Computed values

LDA gives SrCaRuH6 (F-43m) a mean electron effective mass of 0.68 electron masses.
LDA gives SeO2 (Pmc21) ((100)-plane biaxial strain: +1.5%, cell clamped out of plane) a theoretical smallest direct gap of 3.893 eV.
HSE06 gives Li2BaCrO4 (I-42m) a net magnetic moment of 0.2 μB per atom.
DD-PBE0 predicts that orthorhombic YAlO3 has a theoretical band gap of 8.0 eV.
PET-OMAD-S (machine-learned potential) gives Mg2Zn2STe3 (R3m) a shear modulus (Hill average) of 16.31 GPa, a Young's modulus (Hill average) of 43.48 GPa, an elastic constant C11 of 65.67 GPa, an elastic constant C12 of 30.53 GPa, an elastic constant C13 of 28.69 GPa and an elastic constant C33 of 84.62 GPa.
PET-OMat-S (machine-learned potential) predicts that ordered Mg0.5Cd0.5Te (Cm) has a volume of 35 Å³ per atom.
PBEsol predicts that paramontroseite VO2 (-2.4% equibiaxial strain in (010)) has a density of states within about 0.4 eV of the Fermi level of 0.516 states/eV per atom, a spin polarisation near the Fermi level of 83.62 %, a largest spin moment on one atom of 0.762 μB, an energy relative to the unstrained cell of 6.552 meV/atom and a mean in-plane stress, positive in tension of -4.383 GPa.
GFN1-xTB (tight binding) gives Ga6NP4As (P3m1) a shear modulus (Hill average) of 34.62 GPa, a Young's modulus (Hill average) of 88.96 GPa, an elastic constant C11 of 119.5 GPa, an elastic constant C12 of 51.85 GPa, an elastic constant C13 of 34.81 GPa and an elastic constant C33 of 138.2 GPa.
PBEsol predicts that Np2Rh2Sn (P4/mbm) (+1% uniaxial strain along [001]) has a volume of 20 Å³ per atom.
HSE06 gives KNaSr2Cl6 (R3) (+2.25% axial strain along [11-20] at fixed cross-section) (remark: doubtful) a hole mass (harmonic mean over directions) of 1.754 m_e.
PBEsol predicts that Mg2GaVO6 (R3) has a formation energy of -2.5 eV per atom.
HISS predicts that Co4Pd3Ni3 (P3m1) (+2% axial strain along [11-20] at fixed cross-section) has a theoretical band gap of 0.0 eV.
LMBJ predicts that alpha-GeSe (-3% equibiaxial strain in (001)) has a theoretical band gap of 1.0 eV. As measured, unstrained GeSe (orthorhombic, Pnma) has a band gap of 1.1 eV (indirect).
r2SCAN gives CaBiF6 (P-3) (remark: doubtful: it includes the strain energy of another functional's geometry) a formation energy of -2.8 eV per atom.
r2SCAN gives AlGa3Sn4O14 (P1) a mean electron effective mass of 0.30 electron masses.
r2SCAN+D3(BJ) predicts that C4O2S4 (P21/c) has a volume of 17 Å³ per atom. When it is measured, the volume is 17.27 Å³/atom (293 K, diffraction).
r2SCAN+SOC predicts that HfFeSb (P63mc) has a theoretical band gap of 0.0 eV.
EAM (force field) gives CoNiAgCu (Pmm2) (-1% uniaxial strain along [001]) a volume of 13 Å³ per atom.
HSE06 predicts that AgCr4MnSe8 (F-43m) has a theoretical band gap of 0.0 eV.
BLYP gives YScC3N6 (Cm) a volume of 13 Å³ per atom.
HSE06 predicts that Ga3Al2N2As3 (Cm) has a theoretical band gap of 0.0 eV.
HSE06 gives ZrV2SiC4 (P3m1) a theoretical band gap of 0.0 eV.
PBEsol predicts that SiGe3N4O2 (P1) (+3% equibiaxial strain in (001)) (remark: doubtful: two programs disagree under PBEsol) has an energy relative to the unstrained cell of 16.20 meV/atom.
PBEsol predicts that Ti5WCo4 (P4/mmm) (at 2.5 GPa) has a density of states within about 0.2 eV of the Fermi level of 1.012 states/eV per atom.
r2SCAN+SOC gives Hf2NbAl (Cmcm) (-3% [001] uniaxial strain) a density of states within about 0.2 eV of the Fermi level of 0.783 states/eV per atom.
rev-vdW-DF2 gives ordered GaTe0.5Se0.5 (P63mc) a mean electron effective mass of 0.09 electron masses.
TPSSh gives orthorhombic-I ZrO2 (Pbca) (+1.5% shear, axes [010] and [001]) a theoretical smallest direct gap of 4.940 eV. In experiments on unstrained ZrO2 (monoclinic, P21/c), the smallest direct gap is 5.3 eV (electron energy loss spectroscopy).
PET-MAD-S 1.6 (machine-learned potential) predicts that HfZrSiP (P-6m2) has a bulk modulus of 129 GPa.
PBEsol predicts that Hf2NbB6 (P6/mmm) has a volume of 10 Å³ per atom.
EAM (force field) gives Ti2W3Ni (C2) (at 6 GPa) (remark: doubtful: it relaxed to a cell whose proportions differ from the given one's by over 8%) a volume of 15 Å³ per atom.
PBEsol gives Cr2NiIr5 (I4/mmm) a volume of 13 Å³ per atom.
MACE-MPA-0 (machine-learned potential) gives V3Al2C2N3 (R3m) (-1% equibiaxial strain in (10-10)) an energy relative to the unstrained cell of 2.418 meV/atom and a mean in-plane stress, positive in tension of -4.458 GPa.